First-principles data

We ran r2SCAN on tetragonal RuNb5 in P4/mmm, no. 123 and found that its volume is 17.2 Å³/atom.
We ran mBEEF on triclinic AlPOTeSe2 in P1, no. 1 and found that its volume is 27.2 Å³/atom.
We ran MS2 on NiAs-type CuSn in P63/mmc, no. 194 and found that its volume is 18.1 Å³/atom. Experimentally, it has a volume of 19.33 Å³/atom (diffraction).
We ran PET-MAD-S 1.6 (machine-learned potential) on tetragonal PtNb2 in I4/mcm, no. 140 (under biaxial strain of -1.6% in the (001) plane) and found that its volume is 17.4 Å³/atom.